InGaS2 [P-6m2], +2.25% biaxial strain in the (0001) plane by PBE+D3(BJ) -> strain energy per atom 7.261 meV/atom, ⟨σ∥⟩ (tension positive) 2.236 GPa
La2ScLuO6 [P3m1] by GGA-PBE -> formation energy -3.4 eV atom⁻¹
ordered Ge0.25Si0.75 [P3m1], +1.2% equibiaxial strain in (0001) by RPBE -> strain energy per atom 3.774 meV/atom, ⟨σ∥⟩ (tension positive) 2.284 GPa
W3Mo [R-3m], +2.4% biaxial strain in the (11-20) plane by r²SCAN -> volume 16 Å^3/atom
Y3ScCu4 [Im-3m], -3% biaxial strain in the (001) plane by r²SCAN -> volume 19 Å^3/atom
ZB GaAs, under biaxial strain of +3% in the (001) plane, other dimensions fixed by PBE+D3(BJ) (remark: without LO-TO splitting) -> highest optical phonon frequency at Γ 260 1/cm [measured: unstrained GaAs (F-43m): highest zone-centre phonon 267.5 cm⁻¹ (zone-centre TO phonon)]
Ga3PAs2 [Cc], +1.5% biaxial strain in the (010) plane by LDA -> volume 22 Å^3/atom
rock-salt ZrN, +1.2% equibiaxial strain in (001) by GGA-PBEsol (remark: without LO-TO splitting) -> highest optical phonon frequency at Γ 510 1/cm